Computed values

hybrid DFT (HSE06) predicts that a (110)-oriented surface of InP (indium phosphide) (thickness t = 14.5 Å) has an ionization potential of 5.60 eV. In experiments on it, the ionisation energy is 5.85 eV ((110) face, photoemission).

DFT (PBEsol) predicts that Pb$_{4}$GeTe$_{5}$(110) (space group I4) (thickness t = 7.1 Å) has an ionization potential of 4.59 eV.

DFT (PBEsol) predicts that Ag$_{2}$TeS(100) (space group Cmc2$_{1}$) (thickness t = 6.7 Å) has an ionization potential of 4.80 eV.

TASK gives GaAl$_{4}$PSb$_{4}$(100) (space group Imm2) (thickness t = 4.3 Å) an ionization potential of 5.53 eV.

DFT (r2SCAN) predicts that SrGeF$_{6}$(110) (space group Fm-3m) (thickness t = 11.9 Å) has an ionization potential of 8.53 eV.

r2SCAN+D3(BJ) predicts that a (11-20)-oriented surface of SrZnSi (strontium zinc silicide) (space group P6$_{3}$/mmc) (thickness t = 8.5 Å) has an ionization potential of 3.59 eV.

hybrid DFT (HSE06) predicts that Mg$_{3}$BN$_{3}$(0001) (space group P6$_{3}$/m) (thickness t = 11.2 Å) has an ionization potential of 5.51 eV.

DFT (PBEsol) gives CaH$_{2}$PbO$_{2}$Br$_{2}$(010) (space group Cm) (thickness t = 5.8 Å) an ionization potential of 6.31 eV.

HSE06+D3 gives a sheet of SbAsTe3 (space group C2/m) (1 layer) an ionization potential of 4.93 eV.

DFT (PBEsol) predicts that SnPo(110) (space group F-43m) (thickness t = 12.7 Å) has an ionization potential of 4.61 eV.

DFT (PBEsol) gives a (010)-oriented surface of CsRbIn$_{2}$O$_{2}$ (cesium rubidium indium oxide) (space group Cm) (thickness t = 5.3 Å) (remark: doubtful: the cells may differ in a second way, such as a distortion that only some of them made, so their differences needn't come from the stated change) an ionization potential of 2.87 eV.

HSE12s gives a (10-10)-oriented surface of BaGdO$_{3}$ (barium gadolinium oxide) (space group R-3c) (thickness t = 5.3 Å) (remark: doubtful: this k-mesh is coarse for a metal) an ionization potential of 5.34 eV.

DFT (PBEsol) predicts that a (010)-oriented surface of ScNbCo$_{2}$Sb$_{2}$ (scandium niobium cobalt antimonide) (space group Pmn2$_{1}$) (thickness t = 8.4 Å) has an ionization potential of 4.38 eV.

r2SCAN+D3(BJ) predicts that a two-dimensional crystal of ZrSn$_{2}$Se$_{6}$ (zirconium tin selenide) (space group R-3) (2-layer slab) has an ionization potential of 6.39 eV.

DFT (PBEsol) predicts that In$_{5}$AsSb$_{4}$(010) (space group Imm2) (thickness t = 11.4 Å) has an ionization potential of 4.59 eV.

r2SCAN+SOC predicts that the (010) surface of BaCaSn (space group Pnma) (10.5 Å film) has an ionization potential of 2.93 eV.

BLYP gives the (100) surface of Cd4HgSSe4 (space group Imm2) (6.4 Å film) an ionization potential of 5.32 eV.

hybrid DFT (HSE06) predicts that a sheet of HfSnPtS6 (space group P312) (1 layer) has an ionization potential of 7.16 eV.

DFT (r2SCAN) predicts that the (010) surface of HgZn2Se3 (space group Cc) (18.5 Å film) has an ionization potential of 5.80 eV.

HSE06@PBE gives Cd$_{6}$S$_{5}$Te(100) (space group C2) (thickness t = 18.9 Å) an ionization potential of 6.24 eV.

DFT (r2SCAN) predicts that a (11-20)-oriented surface of Fr-Zn-Bi compound FrZnBi (space group P-6m2) (thickness t = 11.7 Å) has an ionization potential of 3.45 eV.

MS0 gives the (110) surface of AuO (space group I41/a) (7.2 Å film) an ionization potential of 6.11 eV.

r2SCAN+D3(BJ) gives a two-dimensional crystal of TiMo$_{2}$S$_{6}$ (titanium molybdenum sulfide) (space group Cm) (1-layer) an ionization potential of 6.35 eV.

hybrid DFT (HSE06) predicts that the (100) surface of InGa4Sb5 (space group Imm2) (8.8 Å film) has an ionization potential of 4.91 eV.

HISS gives a sheet of SnZnSeTe (remark: doubtful) an ionization potential of 6.64 eV.

AM05 predicts that β-RbCrCl$_{3}$(100) (thickness t = 18.0 Å) (remark: not the ground state) has an ionization potential of 3.27 eV.

hybrid DFT (HSE06) gives half-Heusler ZrPdGe(110) (thickness t = 10.8 Å) an ionization potential of 4.06 eV.

DFT (r2SCAN) gives a (110)-oriented surface of SrCaSi (strontium calcium silicide) (space group F-43m) (thickness t = 12.9 Å) an ionization potential of 3.17 eV.

rVV10 gives a two-dimensional crystal of Bi$_{2}$S$_{2}$Se (space group R-3m) (1-layer) an ionization potential of 6.57 eV.

HSE06+D3 gives a sheet of ScBi2SbSe6 (space group Cm) (1 layer) (remark: doubtful) an ionization potential of 6.06 eV.

v2-sregTM predicts that a (010)-oriented surface of Sr-Al-Sn compound Sr$_{3}$Al$_{2}$Sn$_{4}$ (space group C2/m) (thickness t = 4.5 Å) has an ionization potential of 3.59 eV.

HISS+SOC gives the (100) surface of CaGa2SiN4 (space group I-42m) (7.4 Å film) an ionization potential of 6.45 eV.